First-principles data

* tetragonal MnTlSn (I4mm, #107): PBEsol elastic constant C33 53.53 GPa, elastic constant C44 -13.84 GPa, largest spin moment on one atom 3.646 μB
* rock-salt HfN (Fm-3m), +1.8% shear strain between [001] and [110]: HSE06 calculated band gap 0.00 eV [measured: unstrained HfN (Fm-3m): band gap 0 eV (a metal, no gap)]
* tetragonal Ta3Mn2Fe (P4/mmm, #123), lattice fixed to that of V3Mn2Fe: PBEsol mean distance to the nearest neighbour 2.452 Å, mean distance from the Ta site to its 8 nearest neighbours 2.455 Å
* CsCl-type cobalt monosilicide, uniaxially strained by +0.5% along [001]: r2SCAN (remark: without LO-TO splitting) top optical phonon 291 cm⁻¹ [measured: unstrained CoSi (B20 cubic, P213): highest zone-centre phonon 423.4 cm⁻¹ (single crystal, 40 K, inelastic neutron scattering)]
* rhombohedral RbCrS2 (R3m, #160), -1% (10-10) biaxial strain: r2SCAN largest spin moment on one atom 2.971 μB, energy relative to the unstrained cell 1.729 meV/atom, mean in-plane stress, positive in tension -1.295 GPa
* tetragonal YZr2Al (P4/mmm, #123): rVV10 energy of formation -0.18 eV per atom
* orthorhombic HfVGe2 (Imm2, #44): MS-PBEl (remark: doubtful: the cell isn't fully relaxed) energy of formation -0.16 eV per atom
* monoclinic NaK2I3 (C2/m, #12): HSE06 calculated band gap 4.88 eV